Simulation summary

According to DFT-LDA, Al2BiSbTe4 in P2/m (at 1 GPa) has a N(E) within ~0.2 eV of EF of 0.444 states/eV per atom.
According to rigid-ion Morse (force field), tetragonal zirconia (external pressure of 5 GPa) (remark: doubtful) has a V/N of 10.8 Å^3/atom. When ZrO2 (P42/nmc) at ambient pressure is measured, the volume is 11.13 Å³/atom (diffraction).
According to r²SCAN+rVV10, Na2TeBr3Cl3 in Cm has a hole effective mass (harmonic mean over directions) of 2.131 mₑ.
According to DFT-LDA, TiAl (titanium aluminide) in P21/m has a theoretical band gap of 0.00 eV. In the lab, TiAl (phase not stated) shows a band gap of 0 eV (metallic, no gap).
According to LAK, Fr2MoOI5 in I4mm (remark: not the ground state) has a total magnetic moment per atom of 0.11 μ_B/atom.
According to DFT (PBEsol), RbKLiRhH6 in P3m1 has a V/N of 14.3 Å^3/atom.
According to hybrid DFT (HSE06), Ba2SrMn2O8 in R-3m (-0.75% biaxial strain in the (0001) plane) has a lowest Γ-point phonon frequency excluding acoustic modes (imaginary reported as negative) of -51.83 cm-1.
At the DFT (r2SCAN) level, chalcopyrite CdGeP2 in I-42d (+0.5% biaxial strain in the (001) plane) (remark: without LO-TO splitting) shows an ω_max(Γ) of 381 cm-1.
According to PBEsol+D3, NaCl-type indium monoselenide (remark: doubtful: it includes the strain energy of another functional's geometry) has an energy per atom referenced to the R3m structure of -5.77 meV/atom.
According to DFT (PBEsol), MgSbS2Br in C2/m has a V/N of 22.7 Å^3/atom.
At the SevenNet-0 (machine-learned potential) level, Heusler TiCo2Al in Fm-3m (under biaxial strain of +3.6% in the (001) plane, other dimensions fixed) (remark: without LO-TO splitting) shows an ω_max(Γ) of 227 cm-1.
At the DFT (PBEsol) level, Sc2CSb in P63/mmc shows a N(E) within ~0.2 eV of EF of 0.284 states/eV per atom, a modulus of rigidity (Hill average) of 66.28 GPa, a modulus of elasticity (Hill average) of 164.6 GPa, an elastic stiffness coefficient c11 of 203.8 GPa, an elastic stiffness coefficient c12 of 65.89 GPa and an elastic stiffness coefficient c13 of 54.70 GPa.
At the hybrid DFT (HSE06) level, ordered Cs0.5Na0.5InO in Cm shows a V/N of 25.6 Å^3/atom.
At the r²SCAN+D3(BJ) level, CaLi2InS4 in I-42m shows a N(E) within ~0.2 eV of EF of 0.821 states/eV per atom.
At the DFT (r2SCAN) level, wurtzite beryllium selenide (under biaxial strain of +3% in the (11-20) plane, other dimensions fixed) shows an elastic strain energy of 18.21 meV/atom and a mean in-plane stress σ∥ (positive = tensile) of 5.372 GPa.
At the MS-B86bl level, Mo4PdSi5 in P4/mmm (with the lattice vectors of Ru4PdSi5) (remark: doubtful) shows a N(E) within ~0.2 eV of EF of 0.871 states/eV per atom.